Task: estimate the evGW0@r2SCAN result for rhombohedral Ba2AuP (R3m).
Answer: calculated Eg^dir 1.390 eV

Task: estimate the DFT (PBEsol) result for tetragonal In2GaAl3As6 (P-4m2).
Answer: calculated Eg^dir 0.734 eV

Task: estimate the hybrid DFT (HSE06) result for orthorhombic Li2CdI4 (Cmmm).
Answer: calculated Eg^dir 3.223 eV

Q: What does DFT (PBEsol) give for rhombohedral SnHgS2 (R3m)?
A: The calculated Eg^dir is 0.707 eV.

Q: What does hybrid DFT (HSE06) give for orthorhombic Cu2CdGeS2Se2 (Fmm2) (-2.4% isotropic strain within the (001) plane)?
A: The calculated Eg^dir is 1.305 eV, the energy difference ΔE with respect to the unstrained lattice is 6.566 meV atom⁻¹ and the avg. in-plane stress (+ = tension) is -2.056 GPa.

Task: estimate the M06-SX result for Sr3Sc2O6 (I4/mmm) (+2.4% biaxial strain in the (001) plane).
Answer: calculated Eg^dir 4.149 eV

Task: estimate the M06-SX result for Al2O3 (R3m) (-1.2% biaxial strain in the (10-10) plane).
Answer: calculated Eg^dir 6.721 eV
When unstrained Al2O3 (sapphire, R-3c) is measured, the band gap is 9.0 eV (300 K).

Q: What does PBEsol+SOC give for cubic BAs (F-43m)?
A: The calculated Eg^dir is 3.038 eV.
Measurements on it find a smallest direct gap of 4.12 eV (298 K, ellipsometry).

Q: What does hybrid DFT (HSE06) give for tetragonal KCd2InSe4 (I-42m) (+3% biaxial strain parallel to (001), zero out-of-plane strain) (remark: doubtful: it relaxed to a cell whose proportions differ from the given one's by over 8%)?
A: The calculated Eg^dir is 1.428 eV, the energy difference ΔE with respect to the unstrained lattice is 15.50 meV atom⁻¹ and the avg. in-plane stress (+ = tension) is 2.433 GPa.

Task: estimate the hybrid DFT (HSE06) result for rhombohedral barium metatitanate (under uniaxial strain of -2.4% in the [1-100] direction, other dimensions fixed).
Answer: calculated Eg^dir 3.828 eV
In the lab, unstrained BaTiO3 (P4mm) shows a smallest direct gap of 3.05 eV (298 K, optical absorption).

Q: What does r2SCAN0 give for rhombohedral SrSnSe2 (R-3m)?
A: The calculated Eg^dir is 2.381 eV.

Q: What does DD-RSH-CAM give for hexagonal zinc monosulfide (ε_[11-20] = -2.4%, uniaxial)?
A: The calculated Eg^dir is 3.930 eV.
As measured, unstrained ZnS (P63mc) has a band gap of 3.87 eV.

Task: estimate the hybrid DFT (HSE06) result for hexagonal ScTlSSe (P-6m2).
Answer: calculated Eg^dir 2.379 eV

Task: estimate the DFT (PBEsol) result for cubic Ca3NSb (Pm-3m) (under an applied pressure of 1.5 GPa).
Answer: calculated Eg^dir 0.285 eV

Q: What does hybrid DFT (HSE06) give for orthorhombic Ta3Mn3Ir3Al2Tl (Imm2) (-1.5% isotropic strain within the (001) plane)?
A: The calculated Eg^dir is 1.442 eV, the energy difference ΔE with respect to the unstrained lattice is 8.673 meV atom⁻¹ and the avg. in-plane stress (+ = tension) is -6.393 GPa.

Task: estimate the DFT (r2SCAN) result for cubic TiMnCoSn (F-43m) (+3% biaxial strain parallel to (001), zero out-of-plane strain) (remark: doubtful: the gap is so narrow that the bands may be crossed or inverted).
Answer: calculated Eg^dir 0.249 eV

Q: What does r2SCAN+rVV10 give for monoclinic PdGeS4 (P2/m) (in the PdGeSe4 lattice)?
A: The calculated Eg^dir is 0.950 eV.

Q: What does HSEsol give for tetragonal Al2B3N5 (I-4m2)?
A: The calculated Eg^dir is 4.541 eV.

Q: What does DD-r2SCANH give for orthorhombic BeZnSe2 (Pmc21)?
A: The calculated Eg^dir is 3.969 eV.

Q: What does DD-r2SCANH+SOC give for orthorhombic BaAl2Se2Te2 (Cccm) (ε_[100] = +1%, uniaxial)?
A: The calculated Eg^dir is 3.937 eV.

Q: What does evGW@r2SCAN give for tetragonal Sr4CdS5 (I4/mmm)?
A: The calculated Eg^dir is 3.333 eV.

Task: estimate the hybrid DFT (HSE06) result for rhombohedral ordered In0.8Al0.2N (R3m).
Answer: calculated Eg^dir 0.982 eV and hole effective mass (harmonic mean over directions) 0.277 m₀

Task: estimate the AM05 result for rhombohedral MgZn4S4Te (R3m) (in the CdZn4S4Te lattice).
Answer: calculated Eg^dir 0.413 eV

Task: estimate the hybrid DFT (HSE06) result for trigonal TlMgScCl6 (P312).
Answer: calculated Eg^dir 5.032 eV, hole effective mass (harmonic mean over directions) 0.739 m₀, arithmetic mean of the Voigt and Reuss shear moduli 7.97 GPa, Young's modulus (Voigt–Reuss–Hill average) 20.91 GPa, second-order elastic constant C11 40.82 GPa and second-order elastic constant C12 17.90 GPa

Q: What does hybrid DFT (HSE06) give for monoclinic Al2InGa2As5 (Cm) (+2.4% biaxial strain parallel to (010), zero out-of-plane strain)?
A: The calculated Eg^dir is 1.077 eV, the energy difference ΔE with respect to the unstrained lattice is 14.12 meV atom⁻¹ and the avg. in-plane stress (+ = tension) is 3.737 GPa.

Q: What does hybrid DFT (HSE06) give for PtPbS2Se (C2/m) (on the lattice of PtGeS2Se) (remark: doubtful: a control may not isolate what it is meant to, or may not be quite as described)?
A: The calculated Eg^dir is 0.386 eV.

Q: What does HISS give for Cs2SnHgBr6 (R-3) (+2.4% biaxial strain in the (0001) plane)?
A: The calculated Eg^dir is 2.074 eV.

Q: What does HSEsol give for hexagonal Na2LiP (P63/mmc)?
A: The calculated Eg^dir is 1.488 eV.

Q: What does SCAN give for tetragonal ordered Si0.5Ge0.5 (P-4m2)?
A: The calculated Eg^dir is 0.724 eV.

Q: What does HISS+SOC give for tetragonal Cd2SnSiP4 (I-4) (-2.4% isotropic strain within the (110) plane)?
A: The calculated Eg^dir is 2.187 eV.

Q: What does hybrid DFT (HSE06) give for cubic HfPtSi (F-43m)?
A: The calculated Eg^dir is 2.752 eV.

Task: estimate the hybrid DFT (HSE06) result for monoclinic AuBS2 (P21).
Answer: calculated Eg^dir 1.592 eV